Ta3Nb2CrC6 [P3m1, No. 156], -4.5% [1-100] uniaxial strain by r²SCAN → total magnetic moment per atom 0.18 μ_B/atom
CsYHgSe3 [Cmcm], +1.5% uniaxial strain along [010] by M08-HX → theoretical band gap 4.54 eV [measured: unstrained CsYHgSe3 (Cmcm): band gap 2.54 eV (single crystal, (001) face, single-crystal optical absorption)]
Fe3Al [Fm-3m], -3.6% uniaxial strain along [111] by HSE (remark: doubtful: the cells may be in different spin or electronic states, so their differences needn't come from the stated change) → DOS near EF (about ±0.2 eV) 0.375 states/eV per atom, spin polarization near EF -35.23 %, largest on-site spin moment 2.962 μB, energy relative to the unstrained structure -3.277 meV/atom, stress along the uniaxial loading direction (positive for tension) -4.497 GPa [measured: unstrained Fe3Al (Fm-3m): ordered moment 1.5 μB (for Fe)]
PdTl2F6 [P-3m1, No. 164] by LDA → E_form -1.74 eV per atom